DFT results

When F4LiLu (P4/nbm, tetragonal) is calculated with r²SCAN (remark: without LO-TO splitting), the highest Γ-point phonon frequency is 481 cm^-1.
When AcNbO6Zr (P2_1/c, monoclinic) is calculated with PBE0 (remark: without LO-TO splitting), the highest Γ-point phonon frequency is 841 cm^-1.
We ran r²SCAN on Be3Gd2O12W2 (I4_1/acd, tetragonal) (remark: without LO-TO splitting) and found that its highest Γ-point phonon frequency is 904 cm^-1.
When CaN3TaZn (Cc, monoclinic) is calculated with HSE (remark: without LO-TO splitting), the highest Γ-point phonon frequency is 886 cm^-1.
We ran r²SCAN on Al2La3O9Sc (P-3c1, trigonal) (remark: without LO-TO splitting) and found that its highest Γ-point phonon frequency is 758 cm^-1.
When BiFe2LaO6 (R3, rhombohedral) is calculated with r²SCAN+U (remark: without LO-TO splitting), the highest Γ-point phonon frequency is 671 cm^-1.
We ran r²SCAN on Gd3LiO16SiW3 (P-4, tetragonal) (remark: without LO-TO splitting) and found that its highest Γ-point phonon frequency is 943 cm^-1.
When Al3As5In2 (I-4m2, tetragonal) is calculated with r²SCANh (remark: without LO-TO splitting), the highest Γ-point phonon frequency is 380 cm^-1.
We ran r²SCAN on Hf3O8Ti (I-42m, tetragonal) (remark: without LO-TO splitting) and found that its highest Γ-point phonon frequency is 755 cm^-1.
We ran HSE on LuAlO3 (P63/mmc) (remark: without LO-TO splitting) and found that its highest Γ-point phonon frequency is 858 cm^-1.
We ran r²SCANh on CaO6Ta2 (P-31m, trigonal) (remark: without LO-TO splitting) and found that its highest Γ-point phonon frequency is 774 cm^-1.
We ran r²SCAN on rocksalt AlN (remark: without LO-TO splitting) and found that its highest Γ-point phonon frequency is 466 cm^-1. In the lab, AlN (F-43m) shows a highest zone-centre phonon of 646 cm⁻¹ (film, infrared spectroscopic ellipsometry).